DFT results

Calculations on tetragonal Ag12CuIn3 [No. 123] with SOGGA yield a volume of 16.9 Å³/atom.

Calculations on tetragonal SiGe [No. 115] ((100) in-plane biaxial strain of +0.5%) with DFT-PBEsol yield a volume of 21.6 Å³/atom.

With DFT (LDA), we obtain for trigonal diiron silicide [No. 164] ((0001) in-plane biaxial strain of +1%) a volume of 10.2 Å³/atom.

With DFT-HSE06, we obtain for monoclinic Sn3Si3N8 [No. 6] a volume of 13.2 Å³/atom.

Calculations on tetragonal YC2 [I4/mmm] (-2% uniaxial strain along [110]) with DFT-PBEsol yield a volume of 13.2 Å³/atom. Measurements on unstrained YC2 (I4/mmm) find a volume of 13.95 Å³/atom (diffraction).

Calculations on tetragonal ScAg5As [No. 123] with DFT-r2SCAN yield a volume of 19.3 Å³/atom.

With DFT-PBEsol, we obtain for TaRhNi4 [F-43m] (+1% biaxial strain in the (111) plane) a volume of 11.9 Å³/atom.

Calculations on Ba4SbTe2I [Cmme] with DFT-PBEsol (remark: doubtful: it relaxed to a cell whose proportions differ from the given one's by over 8%) yield a volume of 42.3 Å³/atom.

With DFT-r2SCAN, we obtain for rhombohedral In6BSb7 [No. 146] a volume of 32.0 Å³/atom.

With DFT-PBEsol, we obtain for monoclinic Pt2Ni3B2 [No. 12] (external pressure of 4.5 GPa) a volume of 10.2 Å³/atom.

With DFT-PBEsol, we obtain for tetragonal Fe2NiZnP [No. 123] (remark: not the ground state) a volume of 13.8 Å³/atom.

With rVV10, we obtain for monoclinic C2H9N4O4P [No. 9] (external pressure of 2 GPa) a volume of 8.3 Å³/atom. In the lab, C2H9N4O4P (Cc) at ambient pressure shows a volume of 9.31 Å³/atom (293 K, diffraction).

With DFT-PBEsol, we obtain for Ti2NiCd5 [I4/mmm] a volume of 17.5 Å³/atom.

With SevenNet-0 (machine-learned potential), we obtain for tetragonal Ba2Ag4Sn3P [No. 115] a volume of 26.5 Å³/atom.

With DFT-PBEsol, we obtain for Al3Cu4 [I4/mmm] (-1% uniaxial strain along [001]) a volume of 12.7 Å³/atom.

With DFT-PBEsol, we obtain for tetragonal Y2HfN2S2 [No. 139] a volume of 16.8 Å³/atom.

Calculations on orthorhombic Hf4Co [No. 72] with PET-OMat-S (machine-learned potential) yield a volume of 20.0 Å³/atom.

Calculations on Be2Zn3Se2Te3 [R3m] with DFT-r2SCAN yield a volume of 24.0 Å³/atom.

With MACE-MPA-0 (machine-learned potential), we obtain for Ag2CuAl3 [P3m1] a volume of 15.9 Å³/atom.

Calculations on cubic TaFe4Cd [No. 216] with HISS yield a volume of 14.7 Å³/atom.

Calculations on trigonal ZrNb2Si2C5 [No. 156] (P3m1-ordered, unlike-pair fraction 40%) with DFT-PBEsol yield a volume of 12.9 Å³/atom.

With CHGNet 0.3.0 (machine-learned potential), we obtain for Cr2Co3Sn2 [R3m] (+2% biaxial strain in the (0001) plane) a volume of 14.9 Å³/atom.

With DFT-HSE06, we obtain for tetragonal Li5HCl4 [No. 139] a volume of 15.6 Å³/atom.

Calculations on Sr2Pt3CuSn4 [P-4m2] with SOGGA yield a volume of 22.3 Å³/atom.

With r²SCAN+rVV10, we obtain for Co4Ta2Si3Ge [Amm2] a volume of 12.6 Å³/atom.

With DFT-r2SCAN, we obtain for Ru6Zn5Sn [Cmmm] a volume of 14.1 Å³/atom.

With r²SCAN+rVV10, we obtain for monoclinic MgGeO2 [No. 8] a volume of 13.1 Å³/atom.

Calculations on tetragonal LaLuAl2O6 [No. 123] (external pressure of 3 GPa) with TPSS yield a volume of 10.1 Å³/atom.

Calculations on monoclinic C6H8N2S2 [No. 14] (external pressure of 4.5 GPa) with r²SCAN+D3(BJ) yield a volume of 8.6 Å³/atom.

Calculations on trigonal BaPdPO6 [No. 149] with SevenNet-0 (machine-learned potential) yield a volume of 14.0 Å³/atom.

With DFT-HSE06, we obtain for orthorhombic Zn4S2SeTe [No. 42] a volume of 22.8 Å³/atom.

With DFT-PBEsol, we obtain for monoclinic Sr3Ag4Si2 [No. 12] a volume of 24.9 Å³/atom.